Calculated properties

At the GGA-PBE level, KLiTe (P4/nmm) (under -1% of biaxial strain in the (001) plane) shows a unit cell dimension a of 4.795 Å and a c of 7.856 Å. Measurements on unstrained KLiTe (P4/nmm) find a = 4.839 Å (Guinier X-ray powder diffraction).
At the GGA-PBEsol level, Ta_V in Zr3VC4 (No. 221) (1/4 substitution) shows a density of electronic states g(E) within roughly 0.4 eV on either side of the Fermi level of 0.345 states/eV per atom.
At the revPBE level, a (010)-oriented TiSi surface (No. 65) (12.5-Å-thick slab) (remark: doubtful: it includes the strain energy of another functional's geometry) shows a surface energy σ of 1.0 J m-2.
At the GGA-PBEsol level, a (11-20)-oriented Cu2GaAlO4 surface (No. 164) (7.3-Å-thick slab) shows an ionization potential (IP) of 4.8 eV.
At the DFT-LDA level, P_S (next to 4 Zn) in CdZn3S2Se2 (No. 156) (1/8 substitution) (remark: doubtful) shows a total magnetization of the cell of 0.000 μB and a maximum spin magnetic moment on a single atom of 0.000 μB.
According to MACE-MPA-0 (machine-learned potential), a (110)-oriented TiNiCu surface (No. 107) (8.9-Å-thick slab) has a surface energy σ of 1.7 J m-2.
According to r²SCAN, a (111)-oriented Cu2O surface (No. 224) (9.8-Å-thick slab) has a theoretical smallest valence-to-conduction band gap at the same k-point of 0.744 eV. Experiment gives bulk Cu2O (Pn-3m) a band gap of 2.17 eV (300 K, direct).
At the r²SCAN level, B substituting for C (site 1 of 2) in Si3CGe2 (Cm) (1 in 6) shows a density of electronic states g(E) within roughly 0.4 eV on either side of the Fermi level of 0.089 states/eV per atom.